Q: What does GGA-PBEsol give for tetragonal NiCo$_{2}$Ru$_{2}$ (space group I4mm, no. 107)?
A: The volume is 11.5 Å³/atom.

Task: estimate the r2SCAN+D3(BJ) result for trigonal Sn$_{4}$SSe$_{6}$Te (space group P3m1, no. 156) (+4.5% [11-20] uniaxial strain).
Answer: lattice constant a 3.841 Å, lattice constant c 24.69 Å, density 5.679 g/cm³, mean distance to the nearest neighbour 2.688 Å, shortest distance from S to its first shell of neighbours 2.580 Å and longest distance from S to its first shell of neighbours 2.680 Å

Task: estimate the SevenNet-0 (machine-learned potential) result for tetragonal Pb$_{2}$Al$_{4}$PtSc$_{2}$ (space group I4/mmm, no. 139) (remark: without LO-TO splitting).
Answer: highest zone-center phonon frequency 345 cm-1

Task: estimate the GGA-PBEsol result for tetragonal CaSrF$_{4}$ (space group P4/mmm, no. 123) (-2% (001) biaxial strain).
Answer: volume 14.2 Å³/atom

Task: estimate the r²SCAN result for orthorhombic Al$_{6}$NiRu$_{5}$ (space group Cmmm, no. 65).
Answer: density 7.707 g/cm³, mean distance to the nearest neighbour 2.553 Å, lattice constant a 4.180 Å, lattice constant b 12.54 Å, lattice constant c 5.970 Å and mean distance from the Ni site to its 8 nearest neighbours 2.573 Å

Task: estimate the GGA-PBEsol result for tetragonal Cu$_{2}$Ir$_{4}$TiZr (space group P4/mmm, no. 123) (external pressure of 4 GPa).
Answer: volume 13.9 Å³/atom

Task: estimate the DFT-LDA result for MnFe3Ga4 (space group P4/mmm).
Answer: orbital moment of the most magnetic element 0.044 μB, Poisson's ratio (Hill average) 0.302, longitudinal speed of sound in a polycrystal 6.045 km/s, transverse speed of sound in a polycrystal 3.222 km/s and elastic Debye temperature 475.8 K

Q: What does HSE give for monoclinic In$_{2}$ZnCu$_{2}$Se$_{5}$ (space group Cm, no. 8)?
A: The calculated smallest direct gap is 0.766 eV.

Q: What does r²SCAN give for orthorhombic VGe$_{2}$ (space group Pnma, no. 62)?
A: The density of states within about 0.4 eV of the Fermi level is 0.666 states/eV per atom, the shear modulus (Hill average) is 93.42 GPa, the Young's modulus (Hill average) is 228.8 GPa, the Poisson's ratio (Hill average) is 0.225, the longitudinal speed of sound in a polycrystal is 6.063 km/s and the transverse speed of sound in a polycrystal is 3.613 km/s.

Task: estimate the HSE result for monoclinic RuAsSe (space group P2$_{1}$, no. 4).
Answer: calculated smallest direct gap 1.971 eV

Q: What does GGA-PBEsol give for In2AlAs3 (space group I4/mmm) (remark: without LO-TO splitting)?
A: The highest zone-center phonon frequency is 238 cm-1.

Q: What does GGA-PBEsol give for Bi8Te3 (space group R-3m) (-1.5% biaxial strain in the (0001) plane)?
A: The volume is 33.6 Å³/atom.

Task: estimate the HSE result for orthorhombic La$_{6}$GeBi$_{2}$ (space group Amm2, no. 38).
Answer: calculated band gap 0.00 eV

Q: What does HSE give for tetragonal Cu$_{6}$Ni$_{2}$Co$_{3}$Rh (space group I4/mmm, no. 139)?
A: The net magnetic moment is 0.82 μB/atom.

Q: What does HSE give for cubic CoNaCs$_{2}$C$_{6}$N$_{6}$ (space group Fm-3m, no. 225) (+3.6% (001) biaxial strain)?
A: The calculated smallest direct gap is 6.754 eV, the energy relative to the unstrained cell is 7.074 meV/atom and the mean in-plane stress, positive in tension is 1.401 GPa.

Task: estimate the SevenNet-0 (machine-learned potential) result for tetragonal GaMnHf$_{4}$ (space group P4/mcc, no. 124).
Answer: volume 19.4 Å³/atom

Experiment gives Bi2O3 (P21/c) a volume of 16.47 Å³/atom (diffraction).
Task: estimate the SevenNet-l3i5 (machine-learned potential) result for alpha-Bi2O3 (space group P21/c).
Answer: volume 17.1 Å³/atom

Task: estimate the r²SCAN result for monoclinic La$_{3}$AsS$_{3}$ (space group P2$_{1}$/m, no. 11).
Answer: shear modulus (Hill average) 28.71 GPa, Young's modulus (Hill average) 74.72 GPa, Poisson's ratio (Hill average) 0.301, longitudinal speed of sound in a polycrystal 4.596 km/s and transverse speed of sound in a polycrystal 2.452 km/s

When ICN (R3m) is measured, the formation enthalpy is 166.2 kJ/mol, or 0.5742 eV/atom (298 K).
Q: What does DFT-LDA give for C3I3N3 (space group R-3c) (remark: doubtful: it includes the strain energy of another functional's geometry)?
A: The formation energy is 0.07 eV/atom.

Task: estimate the r²SCAN result for orthorhombic GaMg$_{2}$SbN$_{4}$ (space group Pmc2$_{1}$, no. 26).
Answer: volume 12.9 Å³/atom

Task: estimate the optPBE-vdW result for tetragonal Cu$_{5}$MgBaP$_{2}$ (space group P4/mmm, no. 123) (remark: doubtful).
Answer: density of states within about 0.2 eV of the Fermi level 0.241 states/eV per atom

Q: What does MEAM (force field) give for cubic NiCr$_{3}$ (space group Pm-3n, no. 223)?
A: The lowest optical phonon at the zone centre (negative if imaginary) is 135.3 cm⁻¹.

Q: What does BEEF-vdW give for tetragonal InZn$_{2}$SrGe (space group I4mm, no. 107)?
A: The formation energy is -0.30 eV/atom.

Task: estimate the r²SCAN result for Sc2Ni2Ge3 (space group Cmcm).
Answer: formation energy -0.72 eV/atom